First-principles data

cobalt monoboride (space group Pnma, No. 62); r2SCAN+rVV10; a-axis lattice constant: 5.100 Å; b-axis length: 3.041 Å; unit-cell edge length c: 3.876 Å [experimental value: a = 5.247, b = 3.045, c = 3.954 Å (Guinier powder XRD, on the paper's own axes)]
tetragonal TlSe (space group I4/mcm); SCAN; formation energy from the elements: -0.3 eV atom⁻¹ [experimental value: formation enthalpy -14.65 kcal/mol (298 K)]
double perovskite Ca2AlTaO6; r2SCAN+rVV10, corrected for spin-orbit coupling; computed minimum direct band gap: 4.78 eV
AgAsSe2 (space group R-3m, No. 166); PBE0; volume: 21 A^3/atom [experimental value: volume 22.54 Å³/atom (diffraction)]
zincblende indium arsenide (space group F-43m, No. 216); B3LYP; formation energy from the elements: -0.4 eV atom⁻¹ [experimental value: formation enthalpy -58.6 kJ/mol (298 K)]
La2O2Te (space group I4/mmm); RPBE; volume: 23 A^3/atom [experimental value: volume 22.13 Å³/atom (diffraction)]
α-tellurium dioxide (space group P41212, No. 92); r2SCAN, corrected for spin-orbit coupling; computed minimum direct band gap: 3.40 eV [experimental value: smallest direct gap 3.79 eV (alpha-TeO2 (paratellurite), powder, diffuse reflectance spectroscopy)]
rocksalt calcium sulfide; MS2 (remark: without LO-TO splitting); top zone-centre optical mode: 230 1/cm [experimental value: highest zone-centre phonon 229 cm⁻¹ (single crystal, infrared reflection)]